First-principles data

DFT-PBEsol predicts that a neutral La vacancy (next to 2 P, 3 S and 1 Si) in La6SiP2S3 (C2/m) (36-atom cell, from the pure elements) (remark: doubtful: it relaxed to a cell whose proportions differ from the given one's by over 8%) has a formation energy of 4.6 eV.

HISS predicts that the HfTiSe4(110) surface (Imma) (5.2 Å film) has an ionization potential of 6.3 eV.

MGGAC gives Ni2AuZn (I-4m2) a density of states within about 0.2 eV of the Fermi level of 0.972 states/eV per atom and a mean Fermi velocity of 2.606 10⁵ m/s.

vdW-DF2 predicts that the (11-20) surface of Mg2Pd4In3 (P-3m1) (4.5 Å film) has a work function of 4.4 eV.

HSEsol predicts that a (100) film of Zr2Ge (about 8 Å thick, with Sn for the outermost Ge) has a work function of 4.0 eV.

DFT-r2SCAN predicts that Pb substituting for Ga in LaZrNi4Ga2 (P-6m2) (1 in 8) has a lattice constant a of 4.163 Å, a lattice constant c of 8.767 Å, a mean distance from the doped site to its 6 nearest neighbours of 2.597 Å and a change in volume per atom of 1.877 %.

DFT-r2SCAN gives Sc3O (P6_3/mcm) a lattice constant a of 5.642 Å and a lattice constant c of 5.318 Å.

DFT-r2SCAN gives the Ti3N(10-10) surface (R-3c) (4.4 Å film) a mean distance to the nearest neighbour of 1.973 Å, a distance between the film's outermost nuclei of 2.958 Å and a shortest distance between two atoms of 1.873 Å.

r²SCAN+D3(BJ) predicts that Al substituting for Ti in TiS3 (titanium trisulphide) (P2_1/m) (1 in 8) has a lattice constant a of 4.972 Å, a lattice constant b of 3.424 Å, a lattice constant c of 8.850 Å, a mean distance from the doped site to its 8 nearest neighbours of 2.617 Å and a change in volume per atom of 1.642 %.

DFT-r2SCAN gives CrGeO4 (I4_1md) an elastic constant C13 of 174.8 GPa, an elastic constant C33 of 524.2 GPa, an elastic constant C44 of 148.2 GPa, a largest spin moment on one atom of 1.899 μB, a Poisson's ratio (Hill average) of 0.273 and a longitudinal speed of sound in a polycrystal of 8.935 km/s.

DFT-r2SCAN gives Au4Li3 (Immm) a bulk modulus of 76 GPa.

MACE-MPA-0 (machine-learned potential) gives Si substituting for Ga (site 1 of 2) in InGa2Al2Sb5 (Cm) (1 in 6) a substitution energy of 1.0 eV.

DFT-r2SCAN gives Pd3Ge4 (R-3m) a lattice constant a of 3.940 Å and a lattice constant c of 27.18 Å.

DFT-PBEsol predicts that the (110) surface of TiRu2Ge (Fm-3m) (8.5 Å film) has a work function of 4.4 eV.

SCAN predicts that Bi2GeO5 (Cmc2_1) (remark: doubtful: it includes the strain energy of another functional's geometry) has a formation energy of -1.5 eV/atom.

DFT-PBEsol predicts that GaVO4 (gallium orthovanadate) (Cmcm) has a transverse speed of sound in a polycrystal of 3.634 km/s and an elastic Debye temperature of 532.9 K.

DFT (LDA) gives a neutral vacancy on the Mg sublattice in Mg6GaO8 (Fm-3m) (30-atom cell, from the pure elements) (remark: doubtful: it includes the strain energy of another functional's geometry) a formation energy of 9.4 eV.

r²SCAN+rVV10 gives Hg substituting for Al in A15 V3Al (1 in 8) a density of states within about 0.4 eV of the Fermi level of 1.242 states/eV per atom, a spin polarisation near the Fermi level of -8.03 %, a net spin moment of the cell of 9.784 μB and a largest spin moment on one atom of 0.349 μB.

MACE-MPA-0 (machine-learned potential) gives the (10-10) surface of TaWN (P31m) (13.5 Å film) a surface energy of 2.3 J/m2.

r²SCAN+rVV10 predicts that the (110) surface of FeRh2In (Fm-3m) (6.5 Å film) has a density of states within about 0.2 eV of the Fermi level of 0.568 states/eV per atom, a spin polarisation near the Fermi level of -50.10 % and a largest spin moment on one atom of 3.521 μB.

HISS gives the VNbO4(001) surface (C2/m) (6.2 Å film) a theoretical band gap of 3.9 eV.

DFT-HSE06 predicts that SrAl4O7 (strontium dialuminate) (C2/c) has a theoretical widest gap near the Fermi level of 5.561 eV and a theoretical gap between filled and empty levels of 5.561 eV. As measured, SrAl4O7 (C2/c) has an optical gap of 5.11 eV (powder, doped with 15% Dy3+, combustion synthesis, UV absorption).

DFT-r2SCAN predicts that Se substituting for Cl in Na3InCl6 (R-3) (1 in 18) has a net spin moment of the cell of 1 μB and a largest spin moment on one atom of 0.535 μB.

DFT-HSE06 gives the CdSnWO6(100) surface (P4_2nm) (7.3 Å film) an electron affinity of 4.6 eV.

DFT-r2SCAN gives a neutral vacancy on the In sublattice (next to 2 As and 2 P) in In3Ga3P4As2 (Pmm2) (24-atom cell) a mean outward shift of the defect site's first shell of neighbours of -0.766 Å and a largest shift of a host atom of 2.476 Å.

AM05 predicts that a sheet of YFBr2 has an electron affinity of 3.5 eV.

DFT-HSE06 predicts that Cs substituting for Ba (next to 12 Ag and 6 Au) in Ba2Au5Ag5 (Pmmm) (1 in 4) (remark: doubtful: it includes the strain energy of another functional's geometry) has a substitution energy of 1.8 eV.

DFT-HSE06 predicts that a neutral Rb interstitial in Rb2LiVO4 (Cmc21) (32-atom cell) has a theoretical widest gap near the Fermi level of 2.940 eV, a theoretical gap between filled and empty levels of 1.726 eV, a net spin moment of the cell of 1 μB and a largest spin moment on one atom of 0.757 μB. In experiments on undoped Rb2LiVO4 (orthorhombic Cmc21), the band gap is 3.8 eV (powder, UV-vis-NIR diffuse reflectance).

DFT (LDA) predicts that LiSr4Ta2NbO12 (I4/mmm) (remark: doubtful: it includes the strain energy of another functional's geometry) has a formation energy of -3.2 eV/atom.

DFT (LDA) predicts that Se substituting for Te (site 3 of 5) in TlGe3SbTe5 (Cm) (1 in 15) (remark: doubtful: it includes the strain energy of another functional's geometry) has a substitution energy of -0.1 eV.

DFT-r2SCAN gives the Cd4HgS4Se(11-20) surface (R3m) (8.3 Å film) a surface energy of 0.4 J/m2.

DFT-r2SCAN predicts that the (001) surface of ZrTa5Mo6 (Immm) (20.4 Å film) has a work function of 4.7 eV.